formula; space group; method; result; experiment
Nb3Os5H2; Cmmm; r2SCAN meta-GGA; net magnetic moment μ 0.00 Bohr magnetons per atom; -
TiTaN2; P63/mmc; DFT (PBE); net magnetic moment μ 0.00 Bohr magnetons per atom; -
La2Ir2Pt2P3; I-4m2; r2SCAN meta-GGA; net magnetic moment μ 0.00 Bohr magnetons per atom; -
β-antimony sesquioxide; -; an optimally tuned hybrid (PBE-based); "tuned short-range exact-exchange admixture 23.0 %; spread Ω of the Wannier function used in the optimal tuning 1.00 Å²"; -
RbGdTe₄; P4/nbm, tetragonal; DFT (PBE); formation enthalpy -0.95 eV per atom; -
sodium monophosphide; P2₁2₁2₁, orthorhombic; r2SCAN meta-GGA; "theoretical density 2.11 g/cm^3; E_compound − E_competing phases -21 meV/atom; cohesive energy E_c 2.74 eV per atom"; -
NaTi₂O₄; P2₁/m, monoclinic; r2SCAN+U; volume per atom 12.5 Å³/atom; NaTi2O4 (Pnma): volume = 10.51 Å³/atom (diffraction)
BaSrMn2O6; P63/mmc; r2SCAN+U; "largest site-resolved magnetic moment 2.54 μB; magnetization 0.00 T; E(lowest non-FM order) − E(FM) -60 meV per magnetic atom"; -
CaZn2BiSb; P3m1; HSE06+D3; computed band gap 0.17 eV; -
V₂SiS₄; Pmna, orthorhombic; r2SCAN meta-GGA; formation enthalpy -0.94 eV per atom; -
Li₃ZnAlS₄; P2₁, monoclinic; r2SCANh; computed band gap 4.81 eV; -
Ag₂Y₂CdTe₅; R3m, rhombohedral; DFT (PBE); formation enthalpy -0.82 eV per atom; -